Task: estimate the r²SCAN+rVV10 result for SnZnO2 (space group P21/m).
Answer: hole eff. mass (directional harmonic avg.) 1.448 m_0

Task: estimate the r2SCAN meta-GGA result for Li3NaO4 (space group P1) (P1 atomic arrangement) (remark: doubtful).
Answer: hole eff. mass (directional harmonic avg.) 2.975 m_0

Q: What does rMS-RPBEl give for PbSr2Ba3O6 (space group C2)?
A: The calculated Eg is 2.68 eV.

Q: What does HSE06 hybrid DFT give for TaCo (space group Pm-3m) (remark: not the ground state)?
A: The calculated Eg is 0.00 eV.

Q: What does GGA-PBEsol give for In2AgSc (space group Pm-3m)?
A: The formation energy is -0.25 eV atom⁻¹.

Task: estimate the optB88-vdW result for ZnHg2CdS4 (space group P1).
Answer: me* 0.05 m_0

Q: What does rMS-RPBEl give for V11Mo (space group Immm) (+1.5% uniaxial strain along [010])?
A: The electronic DOS in a window of about ±0.4 eV centered on the Fermi energy is 1.535 states/eV per atom.

Q: What does MS1 give for AgPt4Ca2Sb3 (space group P-4m2) (remark: doubtful)?
A: The electronic DOS in a window of about ±0.2 eV centered on the Fermi energy is 0.400 states/eV per atom.

Q: What does HSE06 hybrid DFT give for SnO (space group Pca21) (+3% [100] uniaxial strain) (remark: doubtful)?
A: The me* is 0.51 m_0.

Q: What does r2SCAN meta-GGA give for PdK2S2 (space group Cmc21)?
A: The formation energy is -1.07 eV atom⁻¹.

Q: What does r2SCAN meta-GGA give for Zr2La2O7 (space group C2/m) (under biaxial strain of +1.5% in the (001) plane)?
A: The mean atomic volume is 18.4 Å3/atom.
When unstrained Zr2La2O7 (Fd-3m) is measured, the volume is 14.26 Å³/atom (diffraction).

Q: What does PET-OMat-S+D3(BJ) (machine-learned potential) give for BiGaNi2Hf2 (space group P-4m2) (in the Hf2Pt2GaBi lattice)?
A: The K0 is 66 GPa.

Task: estimate the r2SCAN meta-GGA result for Tl5Ir2Ba (space group Immm).
Answer: D_calc 12.22 g/cm³, average nearest-neighbour interatomic distance 2.807 Å, unit cell dimension a 4.520 Å, b 7.922 Å, lattice parameter c 11.72 Å and d_avg (Tl site to first-shell neighbours) 2.821 Å

Task: estimate the GGA-PBEsol result for Hg2Zn2Se3S (space group Pm).
Answer: Debye temperature from elastic constants 201.1 K

Task: estimate the MACE-MPA-0 (machine-learned potential) result for CuAu5Ag (space group Imm2).
Answer: mean atomic volume 17.3 Å3/atom

Q: What does SCAN+rVV10 give for ScI3 (space group Cmcm) (remark: doubtful: it includes the strain energy of another functional's geometry)?
A: The energy relative to the P63/m phase is -16.09 meV/atom.

Q: What does DFT-LDA give for TaMoNiAl (space group F-43m)?
A: The electronic DOS in a window of about ±0.2 eV centered on the Fermi energy is 0.497 states/eV per atom and the mean Fermi velocity ⟨vF⟩ is 2.535 10⁵ m/s.

Q: What does MACE-MPA-0 (machine-learned potential) give for In5ReLa (space group P4/mmm)?
A: The wavenumber of the lowest-lying optical phonon at the Brillouin zone centre (negative if imaginary) is 59.21 cm-1.

Q: What does r2SCAN meta-GGA give for CoIn2 (space group Fddd) (at 7.5 GPa)?
A: The calculated Eg is 0.00 eV.

Task: estimate the B3PW91 result for Ga3In4P6Sb (space group R3m).
Answer: calculated Eg 0.74 eV

Task: estimate the rVV10 result for C22H12O2 (space group P1).
Answer: hole eff. mass (directional harmonic avg.) 3.561 m_0

Q: What does MACE-MPA-0 (machine-learned potential) give for Ga2CaS4 (space group I422)?
A: The formation energy is -1.08 eV atom⁻¹.

Q: What does DFT-LDA give for HfSi3C4 (space group Amm2) (Amm2 atomic arrangement)?
A: The mean atomic volume is 11.4 Å3/atom.

Task: estimate the r2SCAN meta-GGA result for MgAu2Gd (space group Fm-3m) (in the GdAu2Li lattice).
Answer: electronic DOS in a window of about ±0.2 eV centered on the Fermi energy 0.569 states/eV per atom, mean Fermi velocity ⟨vF⟩ 7.018 10⁵ m/s, spin polarization near the Fermi level -0.10 %, polycrystalline shear modulus in the Voigt-Reuss-Hill approximation 10.99 GPa, Hill-averaged Young's modulus 31.79 GPa and C11 130.2 GPa

Q: What does r2SCAN meta-GGA give for Ta4TiNbFe2 (space group P4/mmm)?
A: The electronic DOS in a window of about ±0.2 eV centered on the Fermi energy is 0.755 states/eV per atom, the spin polarization near the Fermi level is 6.19 %, the maximum spin magnetic moment on a single atom is 1.576 μB and the orbital moment m_orb of the most strongly magnetic element is 0.039 μB.

Q: What does r2SCAN meta-GGA give for AlPd2Mn (space group I4/mmm) (in the MnPd2Ga lattice)?
A: The electronic DOS in a window of about ±0.2 eV centered on the Fermi energy is 0.400 states/eV per atom, the mean Fermi velocity ⟨vF⟩ is 5.958 10⁵ m/s, the spin polarization near the Fermi level is -17.26 % and the maximum spin magnetic moment on a single atom is 3.929 μB.
Measurements on unstrained AlPd2Mn (phase not stated) find an ordered moment of 4.4 μB (for Mn, disordered, neutron diffraction).

Q: What does SevenNet-l3i5 (machine-learned potential) give for ZnMg4Se5 (space group R-3m) (remark: without LO-TO splitting)?
A: The highest-frequency Γ mode without LO–TO splitting is 288 cm-1.

Q: What does HSE06 hybrid DFT give for MoKCs2F6 (space group Fm-3m)?
A: The K0 is 34 GPa.

Task: estimate the HSE06 hybrid DFT result for Ta2CdO6 (space group C2/m) (remark: doubtful).
Answer: me* 0.90 m_0

Task: estimate the MACE-MPA-0 (machine-learned potential) result for AgLiKAs (space group R3m).
Answer: formation energy -0.40 eV atom⁻¹

Task: estimate the HSE06 hybrid DFT result for CaLaGaSi (space group Amm2).
Answer: mean atomic volume 26.1 Å3/atom

Task: estimate the N12-SX result for Ge3S2Te4 (space group P3m1).
Answer: electronic DOS in a window of about ±0.2 eV centered on the Fermi energy 0.499 states/eV per atom